Simulation summary

[HSE06] At2 Pb1 in P6₃mc, no. 186: calculated VBM–CBM gap = 2.2 eV
[r2SCAN] Br2 H1 Tl1 in I4/mcm, no. 140: C33 = 17.69 GPa, C44 = 6.15 GPa, VRH Poisson's ratio = 0.322, aggregate compressional wave velocity V_P = 2.212 km/s, aggregate shear-wave velocity V_S = 1.132 km/s, Debye temperature Θ_D from the average sound velocity = 124.3 K
[r2SCAN+D3(BJ)] krypton in P6₃/mmc, no. 194, +1% uniaxial strain along [1-100]: frequency of the lowest Γ-point optical mode (negative values denote imaginary frequencies) = 23.55 cm⁻¹
[HSE06] ordered Cs₀.₅K₀.₅HBr₂ in I422, no. 97 (remark: doubtful): hole effective mass (harmonic mean over directions) = 1.233 m0
[r2SCAN] Ag2 Cu1 Fe1 O8 P2 in P4̄, no. 81, +3% uniaxial strain along [001]: mean strain normal to the load axis = -0.698 %
[PBEsol] uranium dibismuthide in Pnma, no. 62: average volume per atom = 29 Å^3/atom [observed: UBi2 (P4/nmm): volume = 29.33 Å³/atom (diffraction)]
[PBEsol] Ag3POTe3 in Cm: average volume per atom = 26 Å^3/atom
[EV93] Ag1 In3 Ir2 Y3 in P6̄2m, no. 189, at 2 GPa: calculated VBM–CBM gap = 0.0 eV
[r2SCAN] F6 Hg2 Sn1 in P6̄2m, no. 189: E_form = -1.9 eV per atom
[r2SCAN] Al2 Ba1 Ca2 Ga2 in R3̄m, no. 166: density = 3.573 g/cm³, average nearest-neighbor distance = 2.892 Å, a-axis lattice constant = 4.560 Å, lattice constant c = 31.82 Å, average nearest-neighbor distance at the 3-coordinate Al site = 2.644 Å
[GFN1-xTB (tight binding)] Pb4CdSe2Te3 in I4mm: average volume per atom = 28 Å^3/atom
[LDA] Mg4ZnS5 in R3m: hole effective mass (harmonic mean over directions) = 0.621 m0
[r2SCAN] VWFe4 in F-43m: density = 10.13 g/cm³, average nearest-neighbor distance = 2.502 Å, a-axis lattice constant = 6.698 Å, average nearest-neighbor distance at the 16-coordinate W site = 2.808 Å
[PBEsol] Ga2 Li1 P1 Se2 in I4̄m2, no. 119: average volume per atom = 22 Å^3/atom
[HSE06] rhombohedral BiAlO₃: m_e* = 0.36 m0
[r2SCAN] Ag1 Ba1 P1 S4 in I4̄, no. 82 (remark: doubtful: it relaxed to a cell whose proportions differ from the given one's by over 8%): average volume per atom = 29 Å^3/atom
[r2SCAN+rVV10] Bi1 Cr2 Te6 in P3̄1m, no. 162: calculated VBM–CBM gap = 0.0 eV
[rev-vdW-DF2] Se4 Sn1 Te4 Zn7 in Pm, no. 6: calculated VBM–CBM gap = 0.0 eV
[r2SCAN] B3 Cr1 in R3̄m, no. 166, on the lattice of WB3: average nearest-neighbor distance = 1.867 Å, average nearest-neighbor distance at the 12-coordinate Cr site = 2.333 Å
[HSE06+BSE] CH8N4O4S in P-1: binding energy of the first direct exciton = 1.699 eV, spectral position of the lowest-energy bright exciton = 5.374 eV, refractive index at 589 nm including excitonic effects = 1.659
[MACE-MPA-0 (machine-learned potential)] Ag1 Co7 in Fmm2, no. 42 (remark: without LO-TO splitting): ω_max(Γ) = 272 cm⁻¹
[HSE06] As3 Ga2 In4 P3 in P4̄m2, no. 115: calculated VBM–CBM gap = 1.1 eV
[r2SCAN+D4] Al1 Bi1 Ga1 N1 in Pmn2₁, no. 31: N(E) within ~0.2 eV of E_F = 0.280 states/eV per atom
[HSE06] Ge3 S2 Sn3 Te4 in Pm, no. 6: calculated smallest valence-to-conduction band gap at the same k-point = 0.387 eV